half-Heusler TaFeSb (F-43m): theory against experiment

Mean speed of sound: expt.: 2.907 km/s (polycrystal, 300 K, ultrasonic pulse-echo) | calculated: r²SCAN 3.26 km/s
Band gap: expt.: 0.53 eV (room-temperature FTIR reflectance) | calculated: HSE 1.59 eV; GW (G0W0 from LDA) 0.78 eV; LAK 1.25 eV; rSCAN 1.07 eV; GW (G0W0 from PBE) 0.58 eV; PBE0 2.31 eV; MS2 0.89 eV; GGA-PBEsol 0.86 eV; SCAN 1.08 eV; LDA 0.83 eV; PBE+U 0.88 eV; GGA-PBE 0.86 eV; r²SCAN 1.08 eV; GW (G0W0 from PBEsol) 0.66 eV
Lattice thermal conductivity at 300 K: expt.: 8.8 W/(m K) (thermal conductivity, polycrystal, 295 K, laser flash) | calculated: GGA-PBEsol 28.92 W/(m K); Boltzmann equation in r²SCAN 31.01 W/(m K); r²SCAN 30.84 W/(m K); PET-OMat-S+D3(BJ) (machine-learned potential) 27.31 W/(m K); Boltzmann equation in PET-MAD, on a structure that the potential relaxed and DFT didn't, by the Boltzmann equation in a learned potential 28.01 W/(m K); PET-OMat-S (machine-learned potential) 23.35 W/(m K)